CaPdCuGa2 [I-4m2] by PBEsol -> density of states within about 0.2 eV of the Fermi energy 0.480 states/eV per atom
ordered In0.75Al0.25Sb [No. 123] by r2SCAN -> lattice constant a 4.253 Å, lattice parameter c 12.02 Å, density 6.555 g/cm³, average nearest-neighbour interatomic distance 2.925 Å
Gd6 O12 Ta1 [No. 148] by HSE06 -> maximum spin magnetic moment on a single atom 6.837 μB
thortveitite-type In2Ge2O7 [C2/m] by r2SCAN-L -> V/N 13.1 Å^3/atom; vs lab value: volume = 12.73 Å³/atom (300 K, diffraction)
Ge1 P1 Pd5 [No. 123], constrained to the Pd5SnP lattice by PET-OMAD-S (machine-learned potential) -> GH 43.30 GPa, Hill-averaged Young's modulus 117.8 GPa, C11 191.9 GPa, C12 134.5 GPa, C13 103.2 GPa, C33 195.1 GPa
Cl6 Cr1 Mg1 Rb1 [No. 149], in the ferromagnetic phase by HSE06 -> maximum spin magnetic moment on a single atom 2.959 μB
InGaSSe [R3m], +1.6% biaxial strain in the (0001) plane by HSE06+D3 -> theoretical band-gap energy 1.26 eV
chalcopyrite ZnSnAs2 [No. 122], under uniaxial strain of +1.6% in the [110] direction by PBEsol -> strain-induced change in total energy 1.588 meV atom⁻¹, tension-positive uniaxial stress 1.322 GPa
Cu1 K5 O2 Pt1 [No. 123] by MACE-MPA-0 (machine-learned potential) (remark: without LO-TO splitting) -> highest-frequency Γ mode without LO–TO splitting 440 cm^-1
NaC9H7O7 [No. 2] by r2SCAN+D3(BJ) -> ε(0) 4.4
Fe1 Li2 Ni1 [No. 99] by PBEsol+DMFT -> theoretical band-gap energy 0.00 eV
HfZr2Rh3 [Immm], -1% biaxial strain in the (001) plane by PBEsol -> V/N 17.4 Å^3/atom